{"formula": "C1b MnPtSn", "xc": "r²SCAN+rVV10", "net spin moment [μ_B/atom]": 1.3, "measured": "net moment 1.14 μB/atom"}
{"formula": "Fe3In", "sg": "P63/mmc", "case": "(10-10) surface, 9.3 Å film", "xc": "r2SCAN", "net spin moment [μ_B/atom]": 2.0}
{"formula": "TlMnVCl6", "sg": "P312", "xc": "HSE06", "net spin moment [μ_B/atom]": 0.8}
{"formula": "Mn2Ga2Si", "case": "(0001) film, about 10 Å thick (on the ordered crystal's own axes), with Pb for the outermost Ga", "xc": "r2SCAN", "net spin moment [μ_B/atom]": 1.2}
{"formula": "Heusler UNi2Sn", "case": "(110)-oriented surface, 9.0 Å slab", "xc": "LDA", "net spin moment [μ_B/atom]": 0.3}
{"formula": "Ta2Cr3Fe", "sg": "R-3m", "xc": "PBEsol", "net spin moment [μ_B/atom]": 0.2}
{"formula": "Fe5Pt", "sg": "R-3m", "case": "(11-20) surface, 3.9 Å film", "xc": "HSE06", "remark": "not the ground state", "net spin moment [μ_B/atom]": 2.8}
{"formula": "Zr2O", "case": "(010) slab, approximately 8 Å thick, with Ti on the outermost Zr sites", "xc": "PBEsol+SOC", "net spin moment [μ_B/atom]": 0.4}
{"formula": "MgCrAlO4", "sg": "Imma", "xc": "r2SCAN", "net spin moment [μ_B/atom]": 0.4}
{"formula": "ScMnGe", "sg": "P-62m", "case": "(10-10)-oriented surface, 22.6 Å slab", "xc": "HSE06", "net spin moment [μ_B/atom]": 1.2}
{"formula": "Mn2Ga2Sn", "case": "(0001) slab, approximately 15 Å thick, indexed in the ordered unit cell, with Pb on the outermost Ga sites", "xc": "vdW-DF2", "net spin moment [μ_B/atom]": 0.9}
{"formula": "Ir2BiO6", "sg": "P-31m", "case": "(11-20)-oriented surface, 10.6 Å slab", "xc": "r2SCAN", "remark": "not the ground state", "net spin moment [μ_B/atom]": 0.2}